Calculated properties

Compound  Space group  Case  Functional  Remark  Result  experiment
AuCsPRb  Amm2  -  r²SCAN0  -  calculated widest gap near the Fermi level 2.127 eV; calculated gap between filled and empty levels 2.127 eV  -
ordered SnGeSe1.75S1.25  P1  -  r²SCAN+rVV10  doubtful: the cells may differ in a second way, such as a distortion that only some of them made, so their differences needn't come from the stated change  calculated band gap 1.37 eV  -
Ru (ruthenium)  R-3m  (0001) slab, 17.1 Å thick film  optB86b-vdW  -  work function 5.23 eV  Ru (P63/mmc): work function = 5.4 eV ((0001) face)
Cu3Au-type Cu3Pt  -  Al_{Cu} defect, 1 in every 24 substituted  HSE  -  density of states within about 0.4 eV of the Fermi level 0.191 states/eV per atom  -
Na2YAgI6  R3  neutral I vacancy (4-fold site), 30-atom cell  HSE  -  calculated widest gap near the Fermi level 1.885 eV; calculated gap between filled and empty levels 1.035 eV; net spin moment of the cell 1 μB; largest spin moment on one atom 0.268 μB  -
W4Mo3  R3m  (11-20) surface, 6.7 Å film  HSE  -  calculated band gap 0.00 eV  -
Pt2Se3Te3Ti  P3m1  Sb_{Te} defect (site 1 of 3), 1 in every 12 substituted  r²SCAN+D3(BJ)-ATM  -  substitution energy 0.21 eV  -
AlFeHfPt(110) slab  F-43m  10.9 Å thick film  GGA-PBEsol  doubtful  magnetic moment 0.09 μB/atom  -
Ba2CuSr2  P4/mmm  Sr_{i}^{0} defect, 30-atom supercell, referenced to the pure elements  r²SCAN  doubtful: the cell, or its vacuum, may be too small for this result  formation energy 0.83 eV  -
ordered GaTe0.5Se0.25S0.25  -  V_{Ga}^{0} defect (site 5 of 8) in a sheet, supercell of 32 atoms  HSEsol  doubtful  electron affinity 5.54 eV  -
Ag6CaY2(10-10) slab  P6/mmm  21.0 Å thick film  optPBE-vdW  -  work function 3.97 eV  -
RaS3Sr2(10-10) slab  P-3m1  11.3 Å thick film  HISS  -  electron affinity 2.44 eV  -
AsPSrTl2  P1  -  PET-OMAD-S (machine-learned potential)  -  volume 28.3 Å³/atom  -
F6KLiRh(11-20) slab  P312  10.5 Å thick film  HSE  -  largest spin moment on one atom 0.581 μB  -
BiIn2Mg  P4/mmm  Ge_{In} defect, 1 in every 16 substituted  DFT-LDA  doubtful  density of states within about 0.4 eV of the Fermi level 0.426 states/eV per atom  -
BiCaMg2P(11-20) slab  P3m1  8.9 Å thick film  AM05  -  ionization potential 3.93 eV  -
N2OTaY(010) slab  Pmc2_1  18.4 Å thick film  DFT-LDA  -  electron affinity 3.21 eV  -
PbSe2 (lead diselenide)  I4/mcm  Zr_{Pb} defect, 1 in every 8 substituted  optB88-vdW  doubtful  substitution energy -1.38 eV  -
C4Nb2Ti3  C2/m  -  PET-OMat-S (machine-learned potential)  -  shear modulus (Hill average) 130.4 GPa; Young's modulus (Hill average) 323.1 GPa; Poisson's ratio (Hill average) 0.239; longitudinal speed of sound in a polycrystal 8.005 km/s; transverse speed of sound in a polycrystal 4.690 km/s; elastic Debye temperature 681.1 K  -
Ag3CsSe2  C2/m  -  HSE  -  calculated band gap 0.99 eV  -
Cd8S7Se  Pmm2  neutral Cd vacancy (site 5 of 6), 32-atom cell, from the pure elements  r²SCAN+D3(BJ)-ATM  -  formation energy 4.23 eV  -
Sr2Mg2SiSn  P21/m  -  r²SCAN-L  -  calculated band gap 0.00 eV  -
BaS3Te(001) slab  Pnma  5.5 Å thick film  HSE  -  electron affinity 2.41 eV  -
alpha-K3NiO2  -  V_{Ni}^{0} defect, supercell of 24 atoms  r²SCAN+rVV10  -  net spin moment of the cell 4 μB; largest spin moment on one atom 1.040 μB  -